DFT results

Task: estimate the PBE result for Al2Cu5Rh (space group R-3m).
Answer: average volume per atom 12.8 Å³ per atom

Q: What does PBE give for GeSiO4 (space group C2) (-1.2% biaxial strain in the (001) plane)?
A: The average volume per atom is 15.8 Å³ per atom.

Q: What does r2SCAN give for Co6MgSi6 (space group P6/mmm)?
A: The average volume per atom is 11.6 Å³ per atom.

Q: What does PBE+D3(BJ) give for copper antimony disulphide (space group Pmn21)?
A: The average volume per atom is 20.2 Å³ per atom.
In experiments on CuSbS2 (Pnma), the volume is 20.69 Å³/atom (diffraction).

Q: What does PBEsol give for BaO6PbZr2 (space group P4/mmm)?
A: The average volume per atom is 14.4 Å³ per atom.

Q: What does rSCAN give for wurtzite indium mononitride?
A: The average volume per atom is 15.6 Å³ per atom.
Experimentally, it has a volume of 15.39 Å³/atom (diffraction).

Task: estimate the rigid-ion Morse (force field) result for n = 2 Ruddlesden–Popper O7Sr3Ti2 (biaxial ε∥ = +2%, (001) plane).
Answer: average volume per atom 13.4 Å³ per atom
In experiments on unstrained O7Sr3Ti2 (I4/mmm), the volume is 12.92 Å³/atom (diffraction).

Q: What does PBEsol give for Ta2NbCN2 (space group P3m1)?
A: The average volume per atom is 10.8 Å³ per atom.

Task: estimate the r2SCAN result for F6InKRb2 (space group Fm-3m) (biaxial ε∥ = +3.6%, (001) plane).
Answer: average volume per atom 20.2 Å³ per atom
In the lab, unstrained F6InKRb2 (Fm-3m) shows a volume of 18.78 Å³/atom (298 K, diffraction).

Q: What does PBEsol give for SmAuSn (space group P63mc)?
A: The average volume per atom is 24.0 Å³ per atom.

Task: estimate the PBE+D3(BJ) result for AuCuSn8 (space group C222) (-1% uniaxial strain along [010]).
Answer: average volume per atom 24.9 Å³ per atom

Q: What does rev-vdW-DF2 give for tungsten(VI) dioxydibromide (space group Pmma) ([100] axis strained uniaxially by +0.5%)?
A: The average volume per atom is 25.1 Å³ per atom.

Task: estimate the PBEsol result for BaClMgP (space group P4/nmm).
Answer: average volume per atom 27.0 Å³ per atom

Q: What does PBE give for NiPdSi2 (space group Pmm2) (remark: doubtful)?
A: The average volume per atom is 13.2 Å³ per atom.

Task: estimate the PET-MAD-S 1.6 (machine-learned potential) result for Al5CuNiPt2 (space group P3m1) (under 3 GPa pressure).
Answer: average volume per atom 16.0 Å³ per atom

Q: What does PBE+D3(BJ) give for Na2Ga2Se3Te (space group R3m)?
A: The average volume per atom is 26.6 Å³ per atom.